DFT results

HSE06 hybrid DFT run on Ga4BaO7 (space group C2/c), O-site N (site 3 of 4), 1 out of 14 finished: calculated largest spacing between adjacent energy levels near the Fermi level = 2.888 eV, calculated HOMO-LUMO energy gap ΔE_HL = 2.888 eV, net spin magnetisation per cell = 1 μB, largest atomic spin magnetic moment = 0.683 μB
EAM (force field) run on Cu3Ni4Co (space group P3m1), (11-20) face, 4.9 Å thick film finished: surface energy per unit area = 1.91 J/m²
MACE-MPA-0 (machine-learned potential) run on Al2NiLu (space group Cmcm) finished: cell volume per atom = 16.9 Å3/atom
r²SCAN-L run on CrMo3Ta2C6 (space group P3m1), neutral Ta monovacancy (site 1 of 2), vs. pure elements, 48 atoms/cell (remark: doubtful: it includes the strain energy of another functional's geometry) finished: defect formation energy = 4.02 eV
HSE06+D3(BJ) run on AlGa7Te4Se4 (space group P3m1), neutral Ga monovacancy (site 6 of 7), vs. pure elements, 48 atoms/cell (remark: doubtful: it includes the strain energy of another functional's geometry) finished: defect formation energy = 2.19 eV
optB88-vdW run on Ti2ZrN3 (space group P-3m1), Zr-site Hf, 1 out of 8 finished: mean density of states in a window of roughly ±0.4 eV centred on E_F = 0.398 states/eV per atom
HISS run on RbSb2 (space group C2/m), (1 1 0) face, 8.0 Å thick film finished: calculated min. direct gap = 1.151 eV
r2SCAN meta-GGA run on Al4Pd2RuLa (space group R-3m), neutral interstitial N, cell size N_atoms = 32 finished: largest displacement of a host atom = 0.165 Å
HSE06 hybrid DFT run on Ba4MgCd3 (space group Im-3m) finished: bulk elastic modulus = 18 GPa
DFT-LDA run on GeS (space group R3m), (11-20) surface, 7.5 Å film finished: CBM depth below vacuum = 4.15 eV; vs experimental value: GeS (Pnma): electron affinity = 4.11 eV (photoemission ionisation energy minus band gap)
r2SCAN meta-GGA run on AuCuO2 (space group P63/mmc), (10-10) face, 5.2 Å thick film finished: mean nearest-neighbor separation = 1.925 Å, slab thickness d between the centres of the outermost atoms = 4.022 Å, minimum distance between any two atoms = 1.898 Å
MACE-MPA-0 (machine-learned potential) run on Pd2RhNi7 (space group C2) finished: isotropic shear modulus μ (Hill approximation) = 83.32 GPa, VRH-averaged elastic modulus E = 218.7 GPa, max. Γ phonon freq. (computed cell) = 259.7 cm⁻¹, formation energy referenced to the Immm phases of Rh4Pd and Ni4Pd = 0.574 meV atom⁻¹, Poisson's ratio (Hill) = 0.313, polycrystalline longitudinal sound velocity = 5.580 km/s
PBEsol+SOC run on OsO2Cl2 (space group I4/mmm), isolated sheet, thickness 1 layer (remark: doubtful) finished: vacuum work function = 6.94 eV
HSE06 hybrid DFT run on SnRh (space group P-3m1), Rh-site Cu, 1 out of 18 finished: ΔE_sub = 1.02 eV
DFT-LDA run on BiSnNi (space group R-3m), (11-20) face, 4.2 Å thick film (remark: doubtful) finished: mean density of states in a window of roughly ±0.2 eV centred on E_F = 0.408 states/eV per atom
HSE12s run on CoPtCuAl5 (space group P4mm), (110) surface, 10.0 Å film finished: mean density of states in a window of roughly ±0.2 eV centred on E_F = 0.286 states/eV per atom, DOS spin polarization near E_F = 2.63 %, largest atomic spin magnetic moment = 1.831 μB
HSE06 hybrid DFT run on Li2CsH3O3 (space group P21/m), O-site S (site 2 of 3), 1 out of 12 (remark: doubtful: the cell isn't fully relaxed) finished: ΔE_sub = 2.19 eV
DFT (PBEsol) run on TaAuS3 (space group Cmcm) finished: calculated band gap E_g = 0.00 eV
DFT (PBEsol) run on LiRbH2Br3Cl (space group P1) finished: cell volume per atom = 25.6 Å3/atom
PET-OMat-S (machine-learned potential) run on RhSc4Mg3 (space group P4/mmm), (1 1 0) face, 4.6 Å thick film finished: surface energy per unit area = 0.99 J/m²
HSE06 hybrid DFT run on Al2GdSi2 (space group P-3m1), (11-20) face, 6.3 Å thick film finished: mean density of states in a window of roughly ±0.2 eV centred on E_F = 0.220 states/eV per atom, DOS spin polarization near E_F = 33.58 %, largest atomic spin magnetic moment = 7.160 μB
DFT (PBEsol) run on Y2CsF7 (space group Cmmm), neutral F monovacancy (site 2 of 3), vs. pure elements, 40 atoms/cell finished: defect formation energy = 6.61 eV
DFT (PBEsol) run on NiV8 (space group I4/mmm), (1 0 0) face, 4.3 Å thick film finished: mean nearest-neighbor separation = 2.428 Å, slab thickness d between the centres of the outermost atoms = 2.638 Å, minimum distance between any two atoms = 2.407 Å
r²SCAN+D3(BJ)-ATM run on ScInN2 (space group C2/c), neutral N interstitial, 32-atom cell, from the pure elements finished: defect formation energy = 3.71 eV
HSEsol run on Ti4SiBi2 (space group I4/mcm) finished: mean density of states in a window of roughly ±0.4 eV centred on E_F = 0.714 states/eV per atom
DFT (PBEsol) run on BaTa2O6 (space group P-31m) finished: cell volume per atom = 15.4 Å3/atom
DFT (PBEsol) run on CoRh (space group P3m1) finished: ΔH_f = 0.08 eV/atom
PET-MAD-S 1.6 (machine-learned potential) run on ScZrTe (space group P4/nmm), In substituting for Sc, 1 in 8 finished: ΔE_sub = 2.33 eV
r2SCAN meta-GGA run on BeCu2SiSe4 (space group I-42m), As substituting for Se, 12.5% As finished: cell parameter a = 5.282 Å, cell length c = 11.28 Å, average distance from the impurity site to the 4 nearest atoms = 2.301 Å, change in cell volume per atom = -0.218 %
DFT (PBEsol) run on Hg5Se3Te2 (space group Imm2) (remark: without LO-TO splitting) finished: highest phonon wavenumber at q = 0 (without LO–TO splitting) = 169 cm⁻¹
HSE06 hybrid DFT run on PdFe4Hf5 (space group P4/mmm), (1 0 1) face, 12.1 Å thick film finished: calculated band gap E_g = 0.00 eV
DFT (PBEsol) run on ZnBr2 (space group I-42d), (110) surface, 6.1 Å film finished: calculated band gap E_g = 3.30 eV